DFT results

According to PBEsol, HgBr3 [C2, monoclinic] has a formation energy from the elements of -0.5 eV atom⁻¹.

At the r2SCAN level, SnCd3SSe3 [R3m, rhombohedral] (external pressure of 1.5 GPa) (remark: without LO-TO splitting) shows a highest phonon wavenumber at q = 0 (without LO–TO splitting) of 229 cm-1.

According to PBEsol, Bi2GeO5 [Cmc2_1, orthorhombic] ((100) in-plane biaxial strain of +0.75%) has an atomic volume of 15 Å3/atom. Measurements on unstrained Bi2GeO5 (Cmc21) find a volume of 14.46 Å³/atom (diffraction).

According to OFR2, Mn5Si [Cmmm, orthorhombic] (external pressure of 6 GPa) has a net magnetization of 0.5 μB per atom.

According to MACE-MPA-0 (machine-learned potential), Au7Sn [Fm-3m] (remark: without LO-TO splitting) has a highest phonon wavenumber at q = 0 (without LO–TO splitting) of 122 cm-1.

According to vdW-DF3-opt1, Ge3Te4 [R-3m, rhombohedral] has an atomic volume of 27 Å3/atom.

According to PET-MAD-S 1.6 (machine-learned potential), CsRbCd2Sb2 [P4mm, tetragonal] has a frequency of the lowest Γ-point optical mode (negative values denote imaginary frequencies) of 47.07 cm-1.

At the r2SCAN level, NbMo7 [Im-3m, cubic] shows an average DOS within approximately ±0.2 eV of the Fermi level of 0.572 states/eV per atom.

According to r2SCAN, Ba2Zn3Ag [R-3m, rhombohedral] has an average DOS within approximately ±0.2 eV of the Fermi level of 0.805 states/eV per atom, a Drude plasma energy ħω_p averaged over directions of 4.310 eV, an in-plane Drude plasma frequency of 4.500 eV, a c-axis Drude plasma frequency of 3.901 eV, a product of resistivity and electron mean free path, averaged over directions of 12.54 10⁻¹⁶ Ω m² and a ρ_0λ within the basal plane of 11.41 10⁻¹⁶ Ω m².

At the PBEsol level, CaAuGaAl2 [I4mm] shows a B_0 of 80 GPa.

According to r2SCAN, ScBi2InO6 [R3, rhombohedral] has a B_0 of 86 GPa.

At the HSE06 level, TiSe2 [P4_2/mnm, tetragonal] shows a frequency of the lowest Γ-point optical mode (negative values denote imaginary frequencies) of -68.07 cm-1.

At the MACE-MPA-0 (machine-learned potential) level, Ba2SrMn2O8 [R-3m] (-1.5% biaxial strain in the (0001) plane) shows a frequency of the lowest Γ-point optical mode (negative values denote imaginary frequencies) of -83.93 cm-1.

At the PET-OMAD-S (machine-learned potential) level, Sc2BiAs [R-3m] (remark: without LO-TO splitting) shows a highest phonon wavenumber at q = 0 (without LO–TO splitting) of 230 cm-1.

At the WC level, SrCdC2N4 [P2/m, monoclinic] (remark: doubtful: it includes the strain energy of another functional's geometry) shows a ΔE_mix vs. R-3m CdCN2 and R-3m SrCN2 of 18.29 meV/atom.

At the HSE06+BSE level, YGaF6 [Fm-3m, cubic] shows an electron–hole binding energy of the lowest direct excitonic state of 2.194 eV, an excitation energy of the lowest-lying bright excitonic state of 7.373 eV and a n_BSE(589 nm) of 1.487.

At the PBEsol level, Rb2AuCuSe2 [C2/m] shows a static dielectric constant of 9.

According to PBEsol, NbRhPtAg [I-4m2] has an average DOS within approximately ±0.2 eV of the Fermi level of 0.422 states/eV per atom, an avg. Fermi velocity v_F of 5.576 10⁵ m/s, an isotropic shear modulus μ (Hill approximation) of 96.50 GPa, an aggregate Young's modulus Y (VRH) of 255.1 GPa, a C11 of 304.4 GPa and a C12 of 197.7 GPa.

According to r2SCAN, CaAl2C2 [P-3m1] has a frequency of the highest optical mode at Γ in the computed cell of 672.0 cm-1.

At the PET-MAD-S 1.6+D3(BJ) (machine-learned potential) level, GaAlN2 [P-4m2, tetragonal] (external pressure of 10 GPa) shows an isotropic average of the lattice thermal conductivity tensor at 300 K of 143.2 W/mK, an in-plane (⊥ c) lattice thermal conductivity at 300 K of 163.1 W/mK, a c-axis component of the lattice thermal conductivity tensor at 300 K of 103.5 W/mK and an average lattice thermal conductivity of the isotopically pure crystal at 300 K of 157.0 W/mK.

According to LDA, MgB2GeN4 [I-42m, tetragonal] (uniaxially strained by +2.4% along [100], zero transverse strain) has a theoretical band gap E_g of 3.1 eV.

According to PBEsol, Mg2CoZn2In [C2/m, monoclinic] has an atomic volume of 16 Å3/atom.

At the PET-OMat-S (machine-learned potential) level, SrCaZnBiAs [Cmc2_1, orthorhombic] shows a B_0 of 38 GPa.

At the PBEsol level, Ca4LaB3O10 [Cm, monoclinic] (external pressure of 5 GPa) shows a frequency of the lowest Γ-point optical mode (negative values denote imaginary frequencies) of 16.13 cm-1, an average high-frequency dielectric constant of 3.333 and a static refractive index n(0) averaged over directions of 1.826.